According to r2SCAN+U, monoclinic SrCaCrTiO6 (space group No. 7) has a ρ of 4.78 g/cc and an energy relative to competing phases of 47 meV/atom.

According to r2SCAN, trigonal AlMo3O6 (space group No. 150) has a magnetization M of 0.00 Bohr magnetons per atom.

At the r2SCAN+rVV10 level, a (001)-oriented surface of tetragonal YZr2NbFe8 (space group No. 115) shows a surface energy of 2.27 J/m^2.

According to r2SCAN, CaFeIn3O4 (space group R3m) has an enthalpy of formation of -1.58 eV per atom.

At the r2SCAN level, monoclinic CaBi2SiO6 (space group No. 9) shows a ρ of 6.70 g/cc, an energy relative to competing phases of 24 meV/atom and an atomisation energy per atom of 5.10 eV per atom.

According to r2SCAN, hexagonal ThNi2Al3 (space group No. 191) has a compression modulus of 132 GPa.

At the r2SCAN+rVV10 level, Y2ZrTe5 (space group C2/m) shows a magnetization M of 0.00 Bohr magnetons per atom.

As measured, Co3(PO4)2 (P21/c) has a bulk modulus of 75 GPa (farringtonite-type monoclinic, 300 K, high-pressure powder XRD). According to r2SCAN+U, farringtonite-type Co3(PO4)2 (space group P21/c) has a compression modulus of 87 GPa.

According to r2SCAN, tetragonal SrCa4Si2 (space group No. 129) has an enthalpy of formation of -0.35 eV per atom.

At the r2SCAN level, trigonal Ba3SrCu2Se4 (space group No. 143) shows a ρ of 5.18 g/cc, an energy relative to competing phases of 63 meV/atom, an atomisation energy per atom of 4.43 eV per atom and a N(E_F) of 0.07 per eV per atom.

At the r2SCAN level, hexagonal rubidium hexafluorogermanate (space group No. 186) shows a compression modulus of 25 GPa.

According to r2SCAN+U, Fe17O24 (space group Cm) has a theoretical band gap of 0.60 eV.